DFT results

With PBE+U, we obtain for ReO3-type iron(III) fluoride (space group Pm-3m) (+1.6% (001) biaxial strain) a volume of 15 Å³ per atom. In experiments on unstrained FeF3 (R-3c), the volume is 12.98 Å³/atom (diffraction).

Calculations on InGa2PAs2 (space group P3m1) (-2.4% [1-100] uniaxial strain) with GFN1-xTB (tight binding) yield a volume of 24 Å³ per atom.

With DFT-PBEsol, we obtain for Sb2MnFeO6 (space group R3) a volume of 12 Å³ per atom.

With MACE-MPA-0 (machine-learned potential), we obtain for L12 PtAu3 (+1% [111] uniaxial strain) a volume of 17 Å³ per atom.

With DFT-PBE, we obtain for Zr3Cu4Ge2 (space group P-62m) a volume of 16 Å³ per atom.

With DFT-PBE, we obtain for Ba2SrTi3O9 (space group Amm2) a volume of 13 Å³ per atom.

Calculations on Tl3AsSe3 (space group R3m) (-2% biaxial strain in the (10-10) plane) with PET-MAD-S 1.6 (machine-learned potential) yield a volume of 30 Å³ per atom. In the lab, unstrained Tl3AsSe3 (R3m) shows a volume of 28.50 Å³/atom (diffraction).

With PBE+D3(BJ), we obtain for MgZnSe2 (space group P3m1) a volume of 24 Å³ per atom.

Calculations on Ti2TaPd3Ge3 (space group Amm2) (+3% biaxial strain in the (100) plane) with DFT-r2SCAN yield a volume of 16 Å³ per atom.

Calculations on Pb2GaVO6 (space group P4/mmm) with PET-MAD-S 1.6 (machine-learned potential) yield a volume of 12 Å³ per atom.

Calculations on Rb4FeSbCl12 (space group P4/mmm) (-2% (001) biaxial strain) with DFT-PBE yield a volume of 31 Å³ per atom.

With PET-OMat-S (machine-learned potential), we obtain for WTi2VO8 (space group C2/m) (+1% biaxial strain in the (010) plane) a volume of 11 Å³ per atom.

Calculations on TaW2N3 (space group R32) (+1% (0001) biaxial strain) with DFT-PBEsol yield a volume of 10 Å³ per atom.

With DFT-PBE, we obtain for Na2OsSe4 (space group P-62m) a volume of 23 Å³ per atom.

Calculations on Na2CaNI (space group P4/mmm) with PET-MAD-S 1.6 (machine-learned potential) yield a volume of 23 Å³ per atom.

Calculations on Li2PbSi (space group P6_3/mmc) (external pressure of 0.5 GPa) with LAK yield a volume of 23 Å³ per atom.

Calculations on AgCuAl2 (space group Pmm2) (+3% [001] uniaxial strain) with MACE-MPA-0 (machine-learned potential) yield a volume of 15 Å³ per atom.

Calculations on Al4Te2SeS (space group P3m1) (-3% (0001) biaxial strain) with PBE+D3 yield a volume of 26 Å³ per atom.

With MACE-MPA-0 (machine-learned potential), we obtain for HfNb2TiO8 (space group Cmm2) (-3% [001] uniaxial strain) a volume of 12 Å³ per atom.

Calculations on In2SeS (space group P-6m2) (-0.5% [11-20] uniaxial strain) with PET-OMAD-S+D3(BJ) (machine-learned potential) yield a volume of 26 Å³ per atom.

Calculations on strontium germanate (SrGeO3) (space group R32) with r2SCAN+rVV10 yield a volume of 13 Å³ per atom. As measured, SrGeO3 (C2/c) has a volume of 15.91 Å³/atom (293 K, diffraction).

With rev-vdW-DF2, we obtain for GeBi4Te7 (space group P-3m1) a volume of 33 Å³ per atom.

Calculations on LuCuO2 (space group R-3m) (at 1.5 GPa) with PET-MAD-S 1.6+D3(BJ) (machine-learned potential) yield a volume of 14 Å³ per atom.

Calculations on LiPb (space group P-6m2) with DFT-PBEsol yield a volume of 23 Å³ per atom. Measurements on LiPb (R-3m) find a volume of 22.21 Å³/atom (diffraction).